First-principles data

CHf2N2V (space group P3m1)
functional: HSE06
calculated band-gap energy: 0.00 eV

Br6Cu2Ru (space group R-3)
functional: HSE06
calculated band-gap energy: 0.00 eV

PdIn (space group C2/m), (100) surface, 6.6 Å film
functional: HISS
calculated band-gap energy: 0.00 eV
expt.: bulk PdIn (B2, Pm-3m): band gap 0 eV (a metal, no gap)

BiOSc2 (space group P4/nmm)
functional: HSE06
calculated band-gap energy: 0.00 eV

Ba3Fe2O9Sn (space group P-3m1)
functional: PBEsol+DMFT
calculated band-gap energy: 0.00 eV

Fe3Pt (space group R-3m), (0001) surface, 3.4 Å film
functional: HSE06
calculated band-gap energy: 0.00 eV

CrAu8Ag2 (space group P-1), (010) surface, 9.8 Å film
functional: r2SCAN
remark: not the ground state
calculated band-gap energy: 0.00 eV

In2Ga2S3Se (space group Cm), sheet, 1 layer
functional: HSE06@PBE
calculated band-gap energy: 2.77 eV

orthorhombic GePd
functional: HSE06
calculated band-gap energy: 0.00 eV

SnTe (space group Pnma)
functional: r2SCAN+rVV10
calculated band-gap energy: 0.27 eV
expt.: SnTe (Fm-3m): band gap 0.3 eV (0 K)

Sc2SeSi (space group Cmcm), (110) surface, 7.6 Å slab
functional: HSE06
calculated band-gap energy: 0.00 eV

CrS6Sb2 (space group C2/m), sheet, layer count 1
functional: LDA
calculated band-gap energy: 0.00 eV

InNb3 (space group P4/mmm), (110) surface, 9.6 Å slab
functional: HSE06
calculated band-gap energy: 0.00 eV
expt.: bulk InNb3 (Pm-3n): band gap 0 eV (a metal, no gap)

PtPd2Cu (space group Cmcm), (110) surface, 10.8 Å film
functional: HSE12s
calculated band-gap energy: 0.00 eV

BiInPt2Ti2 (space group I-42d)
functional: HISS
calculated band-gap energy: 1.19 eV

Co2Cu5 (space group I4/mmm), (101) surface, 10.0 Å film
functional: PBEsol
calculated band-gap energy: 0.00 eV

LuO3Y (space group R3c)
functional: HSEsol
calculated band-gap energy: 5.90 eV

BiO12Sc6 (space group R-3)
functional: r2SCAN+D3(BJ)-ATM
calculated band-gap energy: 0.00 eV

Ga2LaPt, (001) film, thickness: approx. 9 Å, indexing: ordered cell
functional: HISS
calculated band-gap energy: 0.00 eV

MnAu2Zn, (110) film, about 9 Å thick, with Ag for the outermost Au
functional: AM05
calculated band-gap energy: 0.00 eV

In3S2Se2 (space group Imma)
functional: HSE06
calculated band-gap energy: 0.00 eV

tetragonal zircon BiO4V (space group I41/amd)
functional: MS1
calculated band-gap energy: 2.81 eV

Ca4Ag4Bi3Sb (space group Pm)
functional: PBEsol0
calculated band-gap energy: 0.69 eV

CdHg2Se3 (space group Cc)
functional: HSE06
calculated band-gap energy: 0.38 eV

CdCsF5K2 (space group Immm)
functional: DD-r2SCANH
calculated band-gap energy: 9.56 eV

NbW2 (space group P21/m)
functional: r2SCAN+rVV10
calculated band-gap energy: 0.00 eV

C3Lu7NY (space group Cm)
functional: HSE06
calculated band-gap energy: 0.00 eV

Bi3O6Sc (space group P21/c), (010) surface, 6.2 Å slab
functional: HSE12s
calculated band-gap energy: 3.34 eV

InNSc2 (space group Cmcm), (001) surface, 6.7 Å slab
functional: AM05
calculated band-gap energy: 0.00 eV

Hf3RhCo2Al3, (10-10) film, about 12 Å thick (on the ordered crystal's own axes), with Zr for the outermost Hf
functional: HISS
calculated band-gap energy: 0.00 eV

I2PSbZn2 (space group Pm)
functional: mTASK
calculated band-gap energy: 0.84 eV

I6K2RbTl3 (space group C2/m)
functional: HSE06
calculated band-gap energy: 3.85 eV